Simulation summary

| Compound | Space group | Case | Functional | Remark | Result | measured |
|---|---|---|---|---|---|---|
| Rb4MoS4 | P-43m, No. 215 | - | PET-OMat-S (machine-learned potential) | - | enthalpy of formation -0.88 eV atom⁻¹ | - |
| C | Fd-3m, No. 227 | - | r²SCAN | without LO-TO splitting | ω_max(Γ) 1323 cm-1 | highest zone-centre phonon = 1332 cm⁻¹ (diamond, single crystal, T2g, Raman) |
| LiAlSn2O6 | P4/mmm, No. 123 | - | rigid-ion Morse (force field) | - | mean atomic volume 12.3 Å³ per atom | - |
| CdZn5O6 | P3m1 | - | PBE | doubtful: the gap is so narrow that the bands may be inverted | CBM effective mass 0.08 m₀ | - |
| W3MoGe3Si5 | Cm, No. 8 | -1.6% strain applied along the [001] axis | CHGNet 0.3.0 (machine-learned potential) | - | total energy per atom referenced to zero strain 0.931 meV per atom; longitudinal stress in uniaxial tension (+) or compression (−) -0.969 GPa | - |
| AuAgAl4 | Cccm | - | PBEsol | - | mean atomic volume 17.2 Å³ per atom | - |
| ZnSnO2 | Pm, No. 6 | +1.5% (001) biaxial strain | SevenNet-0 (machine-learned potential) | - | total energy per atom referenced to zero strain 1.407 meV per atom; half-trace of the in-plane stress tensor (compression negative) 0.945 GPa | - |
| SnGeBi2Te5 | P1 | P1 order with 56% unlike pairs | PW91 | - | enthalpy of formation -0.17 eV atom⁻¹ | - |
| Fe4CoPtNi2 | P4/mmm, No. 123 | - | vdW-DF | - | density of states within about 0.2 eV of the Fermi energy 0.856 states/eV per atom; degree of spin polarisation around EF -34.33 %; maximum local spin moment 2.642 μB | - |
| epsilon-Fe | - | - | r²SCAN | - | mean atomic volume 9.9 Å³ per atom | Fe (Im-3m): volume = 11.70 Å³/atom (8 K, diffraction) |
| Hf4SeS3Te4 | - | 2D sheet, both in-plane lattice constants changed by +2% | PBEsol | doubtful | electron work function 4.68 eV | - |
| TaSSe | R3m | - | r2SCAN+D3(BJ) | - | density of states within about 0.2 eV of the Fermi energy 0.757 states/eV per atom; average Fermi velocity 2.660 10⁵ m/s | - |
| Ga2InAs2Sb | Cm, No. 8 | - | PBE+D3 | - | mean atomic volume 27.3 Å³ per atom | - |
| CsSrBr3 | Pnma, No. 62 | - | PBE | - | mean atomic volume 42.4 Å³ per atom | - |
| wurtzite ZnTe | P63mc, No. 186 | at 4 gigapascals | PBEsol | - | softest optical mode frequency at q = 0 (negative if unstable) 31.95 cm-1; average high-frequency dielectric constant 8.720; polarization-averaged long-wavelength refractive index 2.953 | ZnTe (F-43m) at ambient pressure: electronic permittivity = 7.28 (300 K); ZnTe (cubic, F-43m) at ambient pressure: refractive index = 2.99 (at 633 nm) |
| ZnSnN2 | P3m1, No. 156 | - | PBE | - | mean atomic volume 14.1 Å³ per atom | - |
| B2NP | P-6m2, No. 187 | - | r2SCAN+rVV10 | - | directional harmonic mean hole mass ⟨1/mh*⟩⁻¹ 0.126 m₀ | - |
| In2SeS | - | 2D sheet | HSE06@PBE | doubtful | ionization potential (IP) 6.74 eV | - |
| YAg2B2C | I4/mmm, No. 139 | - | PBEsol | - | incompressibility 149 GPa | - |
| CsRbHfCl6 | F-43m, No. 216 | - | r²SCAN | - | calculated direct band gap 4.678 eV | - |
| Ta2O5 | Cmmm, No. 65 | under uniaxial strain of +1.6% in the [100] direction, other dimensions fixed | PBE | - | calculated energy gap 2.15 eV | unstrained Ta2O5 (Amm2): band gap = 4.0 eV (powder, diffuse reflectance) |
| PtZrSnSe6 | - | 2D sheet, lattice parameters set to HfZrSnSe6 values | PBEsol | - | ⟨dNN⟩ 2.564 Å; thickness d from the bottommost to the topmost atom 3.020 Å; average distance from the Pt site to its 6 nearest neighbors 2.521 Å | - |
| In2GeGa2Te5 | R3m, No. 160 | -1.5% equibiaxial strain in (0001), other strain components zero | PBEsol | - | density of states within about 0.2 eV of the Fermi energy 0.404 states/eV per atom; half-trace of the in-plane stress tensor (compression negative) -1.775 GPa | - |
| SrSnZr2O6 | Pmm2, No. 25 | - | MACE-MPA-0 (machine-learned potential) | - | mean atomic volume 15.0 Å³ per atom | - |